Crystal; Space group; System; lab value; Theory; Remark; Result
cubic Pb₂AlBiO₆; Fm-3m; -; -; DFT-PBEsol; -; lowest optical phonon at the zone centre (negative if imaginary) -157.6 cm⁻¹
monoclinic ordered CuNbSe₀.₅S₂.₅; Cm; -; -; SevenNet-0 (machine-learned potential); without LO-TO splitting; top optical phonon 348 cm⁻¹
polar orthorhombic HfO₂; Pca2₁; -; HfO2 (monoclinic, P21/c): formation enthalpy -1144.7 kJ/mol (298 K); DFT-PBEsol; -; energy of formation -3.55 eV per atom
hexagonal VRu₃; P6₃/mmc; -; -; DFT-r2SCAN; -; volume 13.4 Å³ per atom
monoclinic C₄F₁₂O₅Sb₂; C2/c; pressure: 1 GPa; -; rVV10; -; calculated band gap 3.63 eV
Mn2Ni4PtPd; Pmmm; +2.25% biaxial strain in the (001) plane; -; HISS; -; volume 14.1 Å³ per atom
orthorhombic EuCa₂Sn₄; Immm; -; -; BEEF-vdW; -; volume 32.2 Å³ per atom
trigonal Eu₂H₃F; P-3m1; -; -; SevenNet-l3i5 (machine-learned potential); -; lowest optical phonon at the zone centre (negative if imaginary) 71.22 cm⁻¹
orthorhombic Fe₇Ni; Cmmm; +1.2% (001) biaxial strain; -; DFT-PBEsol; -; "density of states within about 0.2 eV of the Fermi level 1.013 states/eV per atom; spin polarisation near the Fermi level 17.90 %; largest spin moment on one atom 2.394 μB; mean in-plane stress, positive in tension 4.246 GPa"
tetragonal UAuSb₂; P4/nmm; +1% (001) biaxial strain; unstrained UAuSb2 (P4/nmm): a = 4.375, c = 9.831 Å; DFT-PBEsol; -; "lattice constant a 4.390 Å; lattice constant c 9.550 Å; density 12.24 g/cm³; mean distance to the nearest neighbour 3.011 Å; shortest distance from U to its first shell of neighbours 3.142 Å; longest distance from U to its first shell of neighbours 3.246 Å"
cubic Ag₄TeO₄S; P2₁3; pressure: 20 GPa; -; DFT-PBEsol; -; calculated smallest direct gap 1.448 eV
trigonal AcAgTeO₆; P312; -; -; MACE-MPA-0 (machine-learned potential); -; volume 15.6 Å³ per atom